Computed values

With r2SCAN+U, we obtain for AgPuRuO6 [No. 15] a closest Ru–O contact distance of 1.87 Å, a closest Pu–O contact distance of 1.96 Å and a closest Ag–O contact distance of 2.15 Å. Calculations on Ba4PdCu3 [No. 25] with r2SCAN yield a Ba 5d PDOS at EF (states/eV/Ba atom) of 0.94, a Pd 4d PDOS at EF (states/eV/Pd atom) of 0.14 and a Cu 3d PDOS at EF (states/eV/Cu atom) of 0.065. Calculations on bismite (Bi2O3) with r2SCAN yield a shear modulus μ of 30.4 GPa, a Young's modulus of elasticity of 76.9 GPa, a Poisson's ratio of 0.26, a theoretical density of 9.27 g/cm^3, a modulus of hydrostatic compression of 49.4 GPa and an elastic anisotropy (universal index) of 1.3. When it is measured, the density is 9.4 g/cm³ (α, X-ray density) and the bulk modulus is 85.4 GPa (alpha, monoclinic, powder, 300 K, high-pressure synchrotron XRD). When Bi2O3 (β (tetragonal)) is measured, the Young's modulus is 90 GPa (490 nm film on fused quartz, (021) oriented, nanoindentation). With r2SCAN+U, we obtain for SrV(BO3)2 [No. 2] a VB1–VB2 splitting in the spin channel of the VBM of 1.07 eV.